DFT results

ordered Mo0.25W0.75Te2 (P-1, #2) was studied in HSE12s (remark: doubtful: it includes the strain energy of another functional's geometry), where its energy relative to the ordered Pm structure equals 0.326 meV per atom.

Mn2Ir4TlAl (P4/mmm, #123) was studied in GGA-PBEsol (remark: not the ground state), where its mass density equals 16.01 g cm⁻³, its average nearest-neighbor distance ⟨d_NN⟩ equals 2.619 Å, its a-axis lattice constant equals 4.050 Å, its c-axis lattice parameter equals 7.020 Å and its Tl-site bond length averaged over the 8 nearest neighbours equals 2.815 Å.

Within r2SCAN+D3(BJ), YPd2Al (P63/mmc, #194) (+2% biaxial strain parallel to (0001)) is found to have a density of states N(E) averaged over approximately E_F ± 0.2 eV of 0.539 states/eV per atom and an average in-plane stress (tensile positive) of 3.859 GPa.

Within OFR2, B2 NiMn (Pm-3m, #221) is found to have a density of states N(E) averaged over approximately E_F ± 0.2 eV of 0.725 states/eV per atom, a mean carrier speed at the Fermi energy of 3.302 10⁵ m/s, a spin polarisation of the electronic states near the Fermi level of -57.92 % and a largest atomic spin magnetic moment of 3.609 μB.

Within PET-OMat-S (machine-learned potential), AuCuAgSn (Ama2, #40) is found to have a G_VRH of 16.50 GPa, a Young's modulus (Voigt–Reuss–Hill average) of 46.22 GPa, a Poisson's ratio (Hill) of 0.401, a v_L (polycrystal) of 2.987 km/s, a transverse sound velocity v_t of the polycrystalline aggregate of 1.217 km/s and a θ_D from the mean sound velocity of 156.1 K.

Within evGW@r2SCAN, C14H8Se2 (P21/c, #14) is found to have a calculated lowest direct bandgap of 4.595 eV.

Ti3ZrBi2P2 (P-3m1, #164) (P3m1 configuration, 4% heteroatomic pairs) was studied in PET-OMat-S (machine-learned potential), where its K_0 equals 101 GPa.

Within PET-OMAD-S (machine-learned potential), HfW2Si2C5 (R3m, #160) is found to have a lowest ω_opt(Γ) (< 0 if imaginary) of 43.14 1/cm.

Measurements on C10H4N4S4 (P21/c) at ambient pressure find an optical gap of 2.61 eV (powder, diffuse reflectance). Within r2SCAN+rVV10, C10H4N4S4 (P21/c) (at 6 GPa) is found to have a calculated band gap of 1.27 eV.

Within r2SCAN meta-GGA, Pb2CoPO6 (Fm-3m) (remark: doubtful: the run may have ended in a false, metastable or unconverged electronic or spin state) is found to have a lowest ω_opt(Γ) (< 0 if imaginary) of -792.6 1/cm.

In experiments on MoGe2 (Pnma), the volume is 15.65 Å³/atom (diffraction). Within GGA-PBEsol, MoGe2 (P6222) is found to have an average volume per atom of 14.8 Å³/atom.

BF2 (P42/mnm, #136) was studied in r2SCAN meta-GGA (remark: doubtful: it includes the strain energy of another functional's geometry), where its ΔE (vs. P21/c phase) equals 1296 meV per atom.

Within r2SCAN+rVV10, MnAlCl6 (C2/m) is found to have an average volume per atom of 22.3 Å³/atom.

Within GGA-PBEsol, Ba2Al2O5 (P4/mmm, #123) (under 10 GPa) (remark: doubtful) is found to have a reciprocal of the direction-averaged inverse hole effective mass of 0.928 mₑ.

Ag2ZnF4 (I4/mmm) was studied in DD-PBE0, where its calculated lowest direct bandgap equals 4.730 eV.

Within DFT-LDA, Sr2HfNiO6 (P4/mmm, #123) (-0.75% biaxial strain parallel to (110)) is found to have a spin polarisation of the electronic states near the Fermi level of -15.38 % and a largest atomic spin magnetic moment of 0.106 μB.